DFT-r2SCAN run on Cd1 Na2 S4 Sn1 (I-4, no. 82) finished: modulus of elasticity in shear = 9 GPa, Young's modulus of elasticity = 24 GPa
DFT-PBE run on Os2 Ta1 (Pnma, no. 62) finished: heat of formation = -0.18 eV/atom
DFT-r2SCAN run on Li2 Mn1 N2 (I-42d, no. 122) finished: ρ_calc = 3.18 g/cm³, cohesive energy (E_coh) = 3.78 eV/atom, total density of states (TDOS) at EF = 0.245 per eV per atom
r2SCAN+U run on Ni3Cr2O8 (R-3m) finished: ρ_calc = 4.97 g/cm³, E_hull (compound itself excluded from the hull) = 90 meV per atom
DFT-r2SCAN run on Mn1 O5 V4 (C2/m, no. 12) finished: ρ_calc = 5.67 g/cm³, E_hull (compound itself excluded from the hull) = 87 meV per atom, cohesive energy (E_coh) = 5.77 eV/atom
r2SCAN+rVV10 run on Sc3CNCl2 (P2/m) finished: total magnetic moment per atom = 0.00 Bohr magnetons per atom
DFT-r2SCAN run on Au1 Gd1 Sn1 (F-43m, no. 216) finished: largest site-resolved magnetic moment = 7.07 μB, magnetization = 0.00 T, magnetic energy difference ΔE = E_other − EFM (lowest-energy other order) = -14 meV per magnetic atom
DFT-r2SCAN run on Ba2 Ca1 Lu2 O6 (I4/mmm, no. 139) finished: heat of formation = -3.29 eV/atom
a learned potential, in random cells that it relaxed and DFT didn't run on Co1 In1 Li2 O4 (P2/c, no. 13), pair: Co In finished: ordering energy ΔE_ord from a machine-learned interatomic potential, in cells optimised with that potential and not with DFT = 9 meV per atom
DFT-r2SCAN run on Cu1 Pd1 Sn1 (F-43m, no. 216) finished: heat of formation = -0.15 eV/atom
derived from G0W0@HSE06 run on Cs1 O3 Rb1 Sn2 (R-3m, no. 166), start: HSE06 finished: G0W0 correction to the HSE06 band gap = 0.98 eV
r2SCAN+D4 run on Cl12 P2 S2 (P3m1, no. 156) finished: ρ_calc = 1.81 g/cm³, E_hull (compound itself excluded from the hull) = 153 meV per atom
the RPA on formation and cohesion (on PBEsol's orbitals) run on Pd3 Zr1 (R-3m, no. 166) (remark: from hcp Zr) finished: E_f (RPA) = -0.87 eV/atom [expt.: Pd3 Zr1 (P63/mmc): formation enthalpy = -337.6 kJ/mol (powder, direct synthesis calorimetry)]
r2SCAN+rVV10 run on Cl1 I6 Sb1 Si1 (P-3, no. 147) finished: computed min. direct gap = 2.65 eV
r2SCAN+U run on Ag3 Fe1 O9 Rh1 Sc3 (P3m1, no. 156) finished: stabilisation energy of the lowest-energy order found (collinear or non-collinear) with respect to the candidate's own magnetic order = 20.8 meV per magnetic atom, energy lowering due to spin noncollinearity with the structure frozen = 23.8 meV per magnetic atom, angle between the nearest non-collinear spins = 120 deg, noncollinear stabilization energy relative to the most stable collinear configuration = 20.8 meV per magnetic atom, noncoplanar stabilization energy relative to the most stable coplanar or collinear spin configuration = 0.0 meV per magnetic atom, EFM − E_min (minimum over collinear and non-collinear orders) = 292 meV per magnetic atom
r2SCAN+rVV10 run on CuMoCl4 (P-1) finished: largest site-resolved magnetic moment = 1.54 μB, magnetization = 0.00 T, magnetic energy difference ΔE = E_other − EFM (lowest-energy other order) = -202 meV per magnetic atom